First-principles data

| formula | space group | case | functional | remark | result | observed |
|---|---|---|---|---|---|---|
| Sc2InAlN4 | Pmm2 | neutral In vacancy, 32-atom cell | HSE03 | - | calculated widest DOS gap near the Fermi level E_F 1.216 eV; calculated energy gap between occupied and unoccupied states 0.000 eV; total magnetic moment per cell 2.999 μB; maximum atom-resolved spin moment 0.350 μB | - |
| Ta2MoCo intermetallic | Fm-3m, #225 | - | PBE | - | compression modulus 217 GPa | - |
| ordered ZrSe1.5S1.5 | Pm, #6 | sheet, 2 layers | PBE0@PBE | doubtful: the step to a band edge, which was taken from another method's bands, may not hold here | electron affinity χ 4.1 eV | - |
| ordered In0.5Al1.5O3 | R3, #146 | Si atom occupying an Al lattice site (Si_Al) (site 1 of 3), 1 in 12 | r2SCAN | - | calculated widest DOS gap near the Fermi level E_F 3.900 eV; calculated energy gap between occupied and unoccupied states 0.000 eV | - |
| tetragonal WSi2 (001) surface | I4/mmm, #139 | 3.9 Å film | PBE | - | average nearest-neighbor distance 2.537 Å; z_max − z_min of the slab's atomic positions 2.503 Å; smallest interatomic separation 2.503 Å | - |
| Ga2CS | R3m | (11-20) surface, 8.8 Å film | PBEsol | - | specific surface energy 1.1 J m-2 | - |
| TaMoCo6 | Amm2 | - | PBE | - | mean atomic volume 12 Å³/atom | - |
| Y3TaO7 | Cmcm | - | MACE-MPA-0 (machine-learned potential) | - | mean atomic volume 14 Å³/atom | Y3TaO7 (C2221): volume = 13.17 Å³/atom (diffraction) |
| WSBr | F-43m | (001) surface, 15.1 Å film | PBE | - | specific surface energy 0.3 J m-2 | - |
| ε-TiH2 (101) surface | - | 10.1 Å film | PBE | - | DOS within ~0.2 eV of E_F 0.517 states/eV per atom | - |
| In2Al2AsSb3 | Pmm2, #25 | Ti atom occupying an In lattice site (Ti_In) (next to 4 Sb), 12.5% Ti | r2SCAN | - | cell parameter a 4.362 Å; unit-cell parameter b 4.404 Å; lattice parameter c 12.61 Å; mean distance between the dopant and its 4 nearest neighbours 2.735 Å; relative change in mean atomic volume -0.537 % | - |
| CrNb2CN2 | Imm2, #44 | - | r2SCAN | - | mean atomic volume 10 Å³/atom | - |
| Sn2GeC3Si4 | Cm, #8 | - | PBEsol | - | mean atomic volume 16 Å³/atom | - |
| ordered Mo0.5W0.5Se2 | - | sheet | WC | doubtful: it includes the strain energy of another functional's geometry | mixing enthalpy ΔH_mix with respect to MoSe2 and WSe2 in the same 2D structure -1.270 meV/atom | - |
| Ti3Zr3N4 | Cm | - | PW91 | - | mean atomic volume 13 Å³/atom | - |
| wurtzite ZnTe | P63mc | - | PBEsol | - | calculated bandgap energy 1.3 eV | ZnTe (P63mc): band gap = 2.3 eV (nanostructure, micro-photoluminescence of single nanowires at room temperature) |
| ordered In0.5Ga0.5Se | P-3m1, #164 | sheet, 3 layers | PBE+D3(BJ) | - | cleavage energy E_cl 0.3 J m-2 | - |
| ilmenite-type NaBiO3 | - | - | r2SCAN | - | cell parameter a 5.595 Å; lattice parameter c 15.85 Å | a = 5.567, c = 15.989 Å (ilmenite, powder neutron diffraction) |
| AuCuSnBi intermetallic | P3m1, #156 | - | PET-OMat-S (machine-learned potential) | - | elastic constant C44 18.20 GPa | - |
| C15 CaIr2 | Fd-3m | neutral Ca vacancy, 24-atom cell | PBE | - | DOS within ~0.4 eV of E_F 0.924 states/eV per atom | - |
| Y4CdAs4S | R3m | (11-20) surface, 4.5 Å film | LDA | doubtful: it includes the strain energy of another functional's geometry | specific surface energy 0.3 J m-2 | - |
| BiSbSeTe2 | R3m, #160 | sheet, 1 layer | PBE+D3(BJ) | - | heat of formation -0.1 eV/atom | - |
| CsK2RbI2Br2 | I-4m2, #119 | - | PBE | - | average electron effective mass 0.38 mₑ | - |
| alpha-Ga (100) surface | - | 4.5 Å film | PBEsol | - | average nearest-neighbor distance 2.520 Å; z_max − z_min of the slab's atomic positions 2.316 Å; smallest interatomic separation 2.520 Å | - |
| GeS2 | P4_2/nmc, #137 | sheet, 4 layers | LDA | - | calculated minimum direct energy gap 1.365 eV | - |
| PdAuSn8 intermetallic | C222, #21 | (010)-oriented surface, 5.9 Å film | PBE | - | vacuum work function 4.1 eV | - |
| NiAs-type PtBi | - | Sb atom occupying a Bi lattice site (Sb_Bi), 1 in 16 | PET-OMat-S (machine-learned potential) | - | ΔE_sub -0.3 eV | - |
| ordered W0.6Mo0.4 (010) surface | Fmmm, #69 | 4.5 Å film | PBE | - | specific surface energy 2.9 J m-2 | - |
| Mg2SnSiN4 (100) surface | I-4, #82 | 7.1 Å film | PBE+D3 | doubtful: the cells may differ in a second way, such as a distortion that only some of them made, so their differences needn't come from the stated change | vacuum work function 5.4 eV | - |
| cerium copper germanide CeCu2Ge2 | I4/mmm, #139 | (100)-oriented surface, 6.2 Å film | PBEsol | - | vacuum work function 4.0 eV | - |
| YCI | C2/m, #12 | - | PBE+D3(BJ) | - | mean atomic volume 24 Å³/atom | volume = 24.03 Å³/atom (diffraction) |
| I-AuBr | I41/amd | - | PBE+D3(BJ) | - | maximum zone-centre vibrational frequency of the computational cell 237.0 1/cm | - |